DFT results

ZrGeO4 (space group I41/a), Re substituting for Ge, 1 in 8 | PBEsol | substitutional energy 3.29 eV
Al1 Ga2 N2 P1 (space group P6_3mc), neutral aluminum vacancy (V_Al), 36 atoms per supercell | MS0 | density of states within about 0.4 eV of the Fermi energy 0.193 states/eV per atom
Al1 As1 In3 P3 (space group R3m), selenium dopant on an arsenic site (Se_As) (next to 4 In), on 1 of 6 sublattice sites | PBEsol | substitutional energy 0.18 eV
Cu2GaAlO4 (space group Pmma) | CAM-B3LYP | theoretical widest band gap in the vicinity of the Fermi level 6.365 eV | theoretical E_LUMO − E_HOMO 6.365 eV; vs lab value: CuAl0.5Ga0.5O2 (alloy, R-3m): band gap = 2.84 eV (optical absorption)
(11-20) Al2 Si2 Yb1 surface (space group P-3m1), 8.3 Å slab | r²SCAN (remark: 4f levels left out) | theoretical minimum direct band gap 0.870 eV
delafossite LaCuO2 (space group R-3m), tungsten dopant on a lanthanum site (W_La), on 1 of 8 sublattice sites | r²SCAN (remark: doubtful) | maximum local spin moment 1.751 μ_B
Ag4CuS2 (space group R-3m), (0001) surface, 7.1 Å film | r²SCAN | surface energy per unit area 0.18 J/m²
S2 Se6 Sn3 Ti1 (space group Cm) | r²SCAN+rVV10+SOC (remark: doubtful: it includes the strain energy of another functional's geometry) | E_f -0.67 eV per atom
Mg2 O4 Si1 (space group Fddd), indium dopant on a silicon site (In_Si), on 1 of 4 sublattice sites | r²SCAN | a 5.973 Å | lattice parameter b 9.583 Å | c-axis length 10.76 Å | average distance from the dopant site to its 4 nearest neighbors 2.009 Å | relative change in mean atomic volume 5.618 %
Be1 Se1 Te1 Zn1 (space group Pmm2), neutral beryllium antisite on the tellurium site (Be_Te), 32-atom supercell, elemental reference states | optPBE-vdW (remark: doubtful: it includes the strain energy of another functional's geometry) | energy of formation 3.57 eV
Se1 Te1 Zr1 (space group P6_3mc), isolated sheet, 2-layer slab | optB86b-vdW | density of states within about 0.2 eV of the Fermi energy 0.245 states/eV per atom
(010) Ta2 Ti2 Zn1 surface (space group Fmmm), 4.3 Å slab | MACE-MPA-0 (machine-learned potential) | surface energy per unit area 1.73 J/m²